First-principles data

[DFT (PBEsol)] Ba₈Sb₄OH₂ (space group No. 139), neutral vacant Ba site (next to 4 H), 30-site supercell (remark: doubtful: the moment doesn't fit the electron count, so bands are partly filled on this k-mesh): calculated largest energy gap near the Fermi level = 0.415 eV, calculated HOMO-LUMO energy gap ΔEHL = 0.000 eV
[HSE06 hybrid DFT] Ti2GaN (space group P63/mmc): density of electronic states g(E) within roughly 0.2 eV on either side of the Fermi level = 0.306 states/eV per atom
[DFT (PBEsol)] Na₂PdCl₆ (space group No. 148), freestanding sheet, 3-layer stack: valence band maximum below the vacuum level = 7.71 eV
[DFT (PBEsol)] Hf₃Zn₂In (space group No. 123): a = 3.009 angstrom, lattice parameter c = 12.22 angstrom, ρ_calc = 11.72 g cm⁻³, mean nearest-neighbour distance = 2.867 angstrom, mean bond length at the In site for 12-fold coordination = 3.102 angstrom
[DFT (PBEsol)] Sc4Ir3Ag (space group P4/mmm) (remark: doubtful): density of electronic states g(E) within roughly 0.4 eV on either side of the Fermi level = 0.474 states/eV per atom
[r2SCAN meta-GGA] TiHfTaSe₆ (space group No. 156): density of electronic states g(E) within roughly 0.4 eV on either side of the Fermi level = 0.320 states/eV per atom
[HSE06 hybrid DFT] KPbP (space group No. 186), (11-20) face, film thickness 6.2 Å: electron affinity = 2.88 eV
[r2SCAN meta-GGA] CaCoNiGe₂ (space group No. 119), (100) face, film thickness 4.0 Å: net magnetic moment μ = 0.38 Bohr magnetons per atom
[r2SCAN meta-GGA] Ba₃Pd₂Ga₂ (space group No. 71), (100) face, film thickness 6.5 Å: surface energy σ = 0.62 J/m^2
[CHGNet 0.3.0 (machine-learned potential)] VP (space group No. 109), (110) face, film thickness 13.3 Å: surface energy σ = 1.12 J/m^2
[r2SCAN meta-GGA] FeCoNi₂Pt₄ (space group No. 139) (remark: doubtful: the cell and its end members may not have kept one structure): formation energy referenced to the Fm-3m phases of FeCoPt₆ and FeCoNi₆ = -56.66 meV/atom
[DFT (PBEsol)] Sc₄PtNi₂Au (space group No. 166), (11-20) face, film thickness 9.1 Å: density of electronic states g(E) within roughly 0.2 eV on either side of the Fermi level = 0.727 states/eV per atom
[DFT (PBEsol)] CsMoTeO₆ (space group No. 149), (11-20) face, film thickness 8.0 Å: density of electronic states g(E) within roughly 0.2 eV on either side of the Fermi level = 0.209 states/eV per atom
[MACE-MPA-0 (machine-learned potential)] Ag₂InGaSeTe₃ (space group No. 1): transverse wave speed cT in a polycrystalline solid = 1.527 km/s, Debye temperature from elastic constants = 161.2 K
[r2SCAN+D3(BJ)-ATM] Sc₃TiN₄ (space group No. 65), neutral vacant Sc site (site 2 of 2), relative to the pure elements, supercell of 32 atoms: formation enthalpy = 6.06 eV
[AM05] K2NiF4-type Ca₂SiO₄, Sn dopant on a Si site, substituted fraction x = 1/9 (remark: doubtful: it includes the strain energy of another functional's geometry): substitutional energy = 5.53 eV
[r2SCAN meta-GGA] Zr₄PdAu (space group No. 123), (110) face, film thickness 7.0 Å: density of electronic states g(E) within roughly 0.2 eV on either side of the Fermi level = 1.449 states/eV per atom
[r2SCAN meta-GGA] Ba₂Zn₄InGe₃ (space group No. 115), Cd dopant on an In site, substituted fraction x = 1/4: density of electronic states g(E) within roughly 0.4 eV on either side of the Fermi level = 0.278 states/eV per atom
[DFT (PBEsol)] HfTa₄VC₄ (space group No. 166), neutral vacant vanadium site, relative to the pure elements, supercell of 40 atoms: formation enthalpy = 5.12 eV
[PBEsol+DMFT] ZrVS₂Se₂ (space group No. 10), freestanding sheet, 2-layer stack: largest persistent d-electron local moment in the paramagnet = 1.045 Bohr magnetons, largest unscreened (instantaneous) d-shell local moment = 1.958 Bohr magnetons, quasiparticle mass renormalization = 1.841
[HSE06 hybrid DFT] Mg2Si (space group Fm-3m) (remark: doubtful: it includes the strain energy of another functional's geometry): formation enthalpy = -0.19 eV/atom; vs expt.: formation enthalpy = -67 kJ/mol, or -0.23 eV/atom
[r2SCAN meta-GGA] Cs2ZrO3 (space group Cmcm), neutral H interstitial, 36-atom cell, from the pure elements (remark: doubtful): formation enthalpy = 2.34 eV
[N12] Cs₄TlCl₅ (space group No. 79), (110) face, film thickness 22.7 Å: electron affinity = 1.14 eV
[DFT (PBEsol)] Hf₄Zr₂C₅ (space group No. 166), Nb dopant on a Hf site (site 1 of 2), substituted fraction x = 1/12: density of electronic states g(E) within roughly 0.4 eV on either side of the Fermi level = 0.394 states/eV per atom
[DFT (PBEsol)] NiAuSnSb (space group No. 156), (11-20) face, film thickness 4.1 Å: surface energy σ = 0.81 J/m^2
[DFT (PBEsol)] LaIrSn3 (space group I4mm), (100) surface, 7.1 Å film: surface energy σ = 0.92 J/m^2
[DFT (PBEsol)] MgFeIr₂ (space group No. 123), neutral vacant Ir site, 32-site supercell: density of electronic states g(E) within roughly 0.4 eV on either side of the Fermi level = 0.855 states/eV per atom, total spin moment per cell = 0.001 Bohr magnetons, max. atomic spin moment ms = 2.256 Bohr magnetons
[r2SCAN meta-GGA] Sc₂Ni₆Si (space group No. 164): cell volume per atom = 12.8 Å^3/atom
[DFT (PBEsol)] Ag₅Au₃CuSn₂ (space group No. 8) (remark: doubtful: the cell and its end members may not have kept one structure): formation energy referenced to the C2/m phases of Au₈CuSn₂ and Ag₈CuSn₂ = 16.75 meV/atom
[DFT (PBEsol)] Rh₂PdSn (space group No. 139): density of electronic states g(E) within roughly 0.2 eV on either side of the Fermi level = 1.291 states/eV per atom, average Fermi velocity = 2.609 10⁵ m/s
[MS0] In₂SnS (space group No. 122), (110) face, film thickness 8.8 Å: valence band maximum below the vacuum level = 4.65 eV
[HSE06 hybrid DFT] CdZn₂S₂Te (space group No. 44), Cu dopant on a Zn site, dopant: Cu, 25% (remark: doubtful): calculated largest energy gap near the Fermi level = 1.269 eV, total spin moment per cell = 0.000 Bohr magnetons, max. atomic spin moment ms = 0.000 Bohr magnetons